Computed values

With PBEsol, we obtain for TiSi3C4 (P3m1) a compression modulus of 205 GPa.
Calculations on SrTiPt2Sn (I-4m2) with vdW-DF3-opt1 yield an E_form of -0.80 eV/atom.
Calculations on LaIrGe (P63/mmc) with MACE-MPA-0 (machine-learned potential) yield an atomic volume of 22.9 Å3/atom.
Calculations on MoSnS4 (Cm) with r2SCAN+rVV10 yield a lowest q = 0 optical phonon frequency ν_opt (minus sign if imaginary) of 55.01 cm^-1.
With PBEsol, we obtain for Cs2H2S (I4/mmm) a computed minimum vertical band gap of 2.738 eV.
With r2SCAN+rVV10, we obtain for CoFe2Ge (P4/mmm) (+1% biaxial strain in the (100) plane, other dimensions held) a density of states N(E) averaged over approximately E_F ± 0.2 eV of 0.621 states/eV per atom, a mean Fermi velocity ⟨v_F⟩ of 4.348 10⁵ m/s, a spin polarization ratio near the Fermi energy of -45.07 %, a highest spin moment of any atom of 2.918 μB, an E(ε) − E(0) of 2.197 meV per atom and a mean in-plane stress σ_∥ (positive = tensile) of 3.182 GPa.
With PBEsol on HSE06 bands with spin–orbit coupling, we obtain for GaZnAsS (R3m) (+1.5% biaxial strain in the (0001) plane) a mean mobility of electrons over crystal directions at 300 K of 1218 cm2/V·s, a 300 K electron mobility averaged within the strain plane of 1249 cm2/V·s, an out-of-plane component of the electron mobility μ_n under in-plane strain (300 K) of 1156 cm2/V·s, a Tr(μ_h)/3 at T = 300 K of 256.3 cm2/V·s, an average hole mobility in the strained plane at 300 K of 357.9 cm2/V·s and a μ_p normal to the strained plane at 300 K of 53.27 cm2/V·s.
With HSE06, we obtain for WCrCl5F (P1) (remark: not the ground state) a net magnetization of 0.00 μB per atom.
Calculations on ordered Cd0.4Mg0.6S0.4Te0.6 (R3m) with r2SCAN+rVV10 yield a conduction-band effective mass of 0.24 m_0.
With r2SCAN-L, we obtain for Ge3HfO8 (Cmmm) an atomic volume of 10.2 Å3/atom.
With HSE06, we obtain for BaAsF (Cmcm) (+2% biaxial strain in the (001) plane, other dimensions held) a computed bandgap energy of 0.00 eV.
With PBEsol, we obtain for ZrInCuSe3 (P21/m) a compression modulus of 39 GPa.
With HSE06, we obtain for InTlCaBr3Cl (Cm) a computed bandgap energy of 3.78 eV.
Calculations on vacancy-ordered double perovskite rubidium hexachlorostannate(IV) (+2% uniaxial strain along [001]) with G0W0+BSE yield an E_b (lowest direct exciton) of 1.374 eV and an index of refraction n at a wavelength of 589 nm accounting for electron-hole attraction of 1.694. In the lab, unstrained Rb2SnCl6 (Fm-3m) shows a refractive index of 1.665 (powder, at 589 nm, grain immersion in white light).
Calculations on ScRbTe2 (R-3m) with PBEsol yield an elastic stiffness coefficient c13 of 20.73 GPa, an elastic stiffness coefficient c33 of 59.58 GPa, an elastic stiffness coefficient c44 of 21.87 GPa, a polycrystalline Poisson's ratio ν (Hill average) of 0.254, a polycrystalline P-wave velocity of 3.461 km/s and a transverse sound velocity v_t of the polycrystalline aggregate of 1.988 km/s.
Calculations on ordered AlP0.6Sb0.4 (R3m) with optB88-vdW yield a conduction-band effective mass of 0.17 m_0.
With optB86b-vdW, we obtain for PtCo3GeSi3 (R3) (remark: doubtful: it includes the strain energy of another functional's geometry) an E_form of -0.41 eV/atom.
Calculations on CdTa8 (I4/mmm) with r2SCAN+SOC yield a computed bandgap energy of 0.00 eV.
With GW (G₀W₀@HSE06), we obtain for InAg2BS4 (I-4) (+1% biaxial strain in the (001) plane) a computed bandgap energy of 2.45 eV.
With HSE06, we obtain for SnSi3 (Cm) (+1.5% biaxial strain in the (001) plane) a longest Sn–X distance (X = first-shell neighbor) of 2.610 Å and a lattice strain Δd/d_0 of the (001) planes of -0.932 %.
With rigid-ion Morse (force field), we obtain for BaSr2MgSi2O8 (P-3m1) (remark: without LO-TO splitting) a maximum zone-center phonon frequency (no LO-TO splitting) of 935 cm^-1.
Calculations on CdSrO2 (Pnma) with r2SCAN+D3(BJ)-ATM yield a lowest q = 0 optical phonon frequency ν_opt (minus sign if imaginary) of 63.07 cm^-1.
Calculations on ZrCuSiAs-type CuCeOSe (on the lattice of CeCuOTe) with MACE-MPA-0 (machine-learned potential) yield a lowest q = 0 optical phonon frequency ν_opt (minus sign if imaginary) of 37.20 cm^-1.
With PBEsol, we obtain for AuLiAs2 (C2/m) an isotropic shear modulus μ (Hill approximation) of 19.64 GPa, an E_VRH of 49.33 GPa, a polycrystalline Poisson's ratio ν (Hill average) of 0.256, a polycrystalline P-wave velocity of 2.867 km/s, a transverse sound velocity v_t of the polycrystalline aggregate of 1.643 km/s and a θ_D from elastic constants of 199.6 K.
With PET-OMat-S (machine-learned potential), we obtain for Ag2HgSnSe2Te2 (Fmm2) a compression modulus of 39 GPa.
With rVV10, we obtain for IBr3Cl4 (Pm) an atomic volume of 32.6 Å3/atom.
With LDA (VWN), we obtain for TbNaO2 (I41/amd) a highest spin moment of any atom of 5.886 μB.
With HSE06, we obtain for CrCuBaAs2 (I-4m2) a net magnetization of 0.60 μB per atom.
Calculations on InTlFr2I6 (Fm-3m) with PBEsol yield an elastic stiffness coefficient c44 of 2.67 GPa, a polycrystalline Poisson's ratio ν (Hill average) of 0.346, a polycrystalline P-wave velocity of 2.020 km/s, a transverse sound velocity v_t of the polycrystalline aggregate of 0.979 km/s and a θ_D from elastic constants of 91.46 K.
Calculations on ordered AlSb0.5As0.5 (P4/mmm) with r2SCAN+SOC yield a density of states N(E) averaged over approximately E_F ± 0.2 eV of 0.481 states/eV per atom and a mean Fermi velocity ⟨v_F⟩ of 6.133 10⁵ m/s.
Calculations on PbMgLi2Se3S (P1) with PBEsol (remark: without LO-TO splitting) yield a maximum zone-center phonon frequency (no LO-TO splitting) of 383 cm^-1.
With PET-OMAD-S (machine-learned potential), we obtain for lithium aluminum disulfide (P-4m2) an elastic stiffness coefficient c44 of 19.32 GPa, a polycrystalline Poisson's ratio ν (Hill average) of 0.318, a polycrystalline P-wave velocity of 6.048 km/s, a transverse sound velocity v_t of the polycrystalline aggregate of 3.125 km/s and a θ_D from elastic constants of 388.4 K.